Computed values

Q: What does PBEsol give for La3As2Se (space group No. 71)?
A: The shear modulus is 42 GPa and the elastic modulus is 106 GPa.

Task: estimate the r2SCAN+rVV10 result for Hg3Sb4Te4F28 (space group No. 2).
Answer: shear modulus 8 GPa and elastic modulus 22 GPa

Task: estimate the r2SCAN result for NdCuO3 (space group No. 62).
Answer: shear modulus 55 GPa and elastic modulus 141 GPa

Q: What does r2SCAN give for ZrMnGe (space group No. 129)?
A: The shear modulus is 79 GPa and the elastic modulus is 195 GPa.

Q: What does r2SCAN give for Bi4Ge3O12 (space group No. 220)?
A: The shear modulus is 45 GPa and the elastic modulus is 108 GPa.

Q: What does r2SCAN give for Pb2O3 (space group No. 148)?
A: The shear modulus is 19 GPa and the elastic modulus is 49 GPa.

Q: What does r2SCAN give for TaNbO4 (space group No. 12)?
A: The shear modulus is 64 GPa and the elastic modulus is 172 GPa.

Q: What does r2SCAN give for LiTi16Ta5C14O9 (space group No. 1)?
A: The shear modulus is 135 GPa and the elastic modulus is 332 GPa.

Q: What does r2SCAN+rVV10 give for HgSn13Se26 (space group No. 148)?
A: The shear modulus is 19 GPa and the elastic modulus is 48 GPa.

Q: What does r2SCAN+U give for Al3VO6 (space group No. 1)?
A: The shear modulus is 142 GPa and the elastic modulus is 357 GPa.

Task: estimate the r2SCAN result for Cu2Ti5O11 (space group No. 2).
Answer: shear modulus 30 GPa and elastic modulus 79 GPa

Task: estimate the r2SCAN result for ZrNbC2 (space group No. 166).
Answer: shear modulus 198 GPa and elastic modulus 477 GPa
As measured, Zr0.5Nb0.5C (alloy, Fm-3m) has a Young's modulus of 451 GPa (before irradiation).

Q: What does r2SCAN give for MAB phase Mn2AlB2 (space group Cmmm)?
A: The shear modulus is 140 GPa and the elastic modulus is 314 GPa.
When Mn2AlB2 (Cmmm) is measured, the shear modulus is 102 GPa (with 9 to 12 vol% of impurity phases, at 300 K, by resonant ultrasound spectroscopy, on a polycrystal) and the Young's modulus is 243 GPa (with 9 to 12 vol% of impurity phases, at 300 K, by resonant ultrasound spectroscopy, on a polycrystal).

Task: estimate the r2SCAN+rVV10 result for KTlIn2Se4 (space group No. 124).
Answer: shear modulus 17 GPa and elastic modulus 42 GPa

Task: estimate the r2SCAN result for Co4Pt23 (space group No. 162).
Answer: shear modulus 78 GPa and elastic modulus 213 GPa

Task: estimate the r2SCAN+rVV10 result for MgTe (space group No. 129).
Answer: shear modulus 12 GPa and elastic modulus 28 GPa

Task: estimate the r2SCAN+rVV10 result for NaTlF4 (space group No. 186).
Answer: shear modulus 24 GPa and elastic modulus 64 GPa

Q: What does r2SCAN give for ZnAlTaO5 (space group Cc)?
A: The shear modulus is 83 GPa and the elastic modulus is 213 GPa.

Q: What does r2SCAN+rVV10 give for Zn2PI (space group Pna21)?
A: The shear modulus is 20 GPa and the elastic modulus is 53 GPa.

Q: What does r2SCAN give for Zr3Ti3BSb2 (space group No. 189)?
A: The shear modulus is 86 GPa and the elastic modulus is 212 GPa.

Task: estimate the r2SCAN+rVV10 result for Th9O10Te8 (space group No. 139).
Answer: shear modulus 49 GPa and elastic modulus 119 GPa

Q: What does r2SCAN+rVV10 give for Cu2Cd2Zn5GeS10 (space group No. 5)?
A: The shear modulus is 30 GPa and the elastic modulus is 80 GPa.

Task: estimate the r2SCAN result for NaLa4As2Te3 (space group R-3m).
Answer: shear modulus 26 GPa and elastic modulus 66 GPa

Q: What does r2SCAN give for Hf2Sn (space group No. 194)?
A: The shear modulus is 60 GPa and the elastic modulus is 155 GPa.